r2SCAN gives LiMgN (Pnma) a D_calc of 2.43 g/cm^3, an energy above the convex hull of competing phases of -63 meV/atom and a cohesive energy of 3.47 eV per atom. Experiment gives LiMgN (antifluorite type) a density of 2.41 g/cm³.
DD-r2SCANH with spin-orbit coupling predicts that Pb2Th5O12 (I4/mmm) has a DD-r2SCANH minimum direct gap minus fundamental gap of 0.33 eV.
DD-r2SCANH with spin-orbit coupling gives Sr2Lu2Hg3O8 (R-3m, rhombohedral) a calculated band gap of 4.59 eV.
r2SCAN predicts that magnesium thioaluminate (P-42c, tetragonal) has a heat of formation of -1.29 eV per atom.
r2SCAN+D4 gives As4OS3·H2O (P1, triclinic) an atomic volume of 20.1 Å3/atom.
PBE+U gives NiMnAc2O6 (R-3, rhombohedral) a heat of formation of -2.70 eV per atom.
r2SCAN predicts that CsPaOCl4 (P4/mcc, tetragonal) (treated as non-magnetic) has an atomic volume of 33.0 Å3/atom.
r2SCAN+rVV10 predicts that Tl2PtO2 (Ibam) has an atomic volume of 19.5 Å3/atom.
r2SCAN gives PmAu4Zn2 (I4/mmm, tetragonal) an atomic volume of 18.4 Å3/atom.
r2SCAN predicts that Na2BeSiO4 (C2221, orthorhombic) has a D_calc of 2.86 g/cm^3, an energy above the convex hull of competing phases of 13 meV/atom and a cohesive energy of 5.41 eV per atom.
r2SCAN predicts that Ta2RuPtSn2 (P-4m2, tetragonal) has a D_calc of 12.48 g/cm^3, an energy above the convex hull of competing phases of 5 meV/atom and a cohesive energy of 6.20 eV per atom.
r2SCAN+rVV10 predicts that Li4TiS4 (I-42m) (metal: Li) has a reductive stability limit versus lithium metal of 1.74 V, a Li capacity of the first reduction step of 131 mAh/g, an oxidation potential vs. Li metal of 2.27 V and a Li capacity of the first oxidation step of 263 mAh/g.
r2SCAN gives Ba2FeRuO6 (R-3m, rhombohedral) a magnetization M of 0.00 μB per atom.
r2SCAN predicts that MgMnSn (P4/nmm, tetragonal) has a D_calc of 5.23 g/cm^3, an energy above the convex hull of competing phases of -6 meV/atom, a cohesive energy of 2.90 eV per atom and an electronic density of states at the Fermi level N(EF) of 0.35 per eV per atom.
r2SCAN predicts that NaVO2 (P3m1, trigonal) has a site magnetic moment (max.) of 1.47 Bohr magnetons, a saturation magnetic polarisation Js of 0.00 T and an energy change from FM to the most stable non-FM ordering of -47 meV per magnetic atom. In the lab, NaVO2 (C2/m) shows an ordered moment of 0.98 μB (powder, for V).
r2SCAN predicts that Li2AgNbO4 (Cmcm, orthorhombic) has a shear modulus G of 19 GPa and a Young modulus of 52 GPa.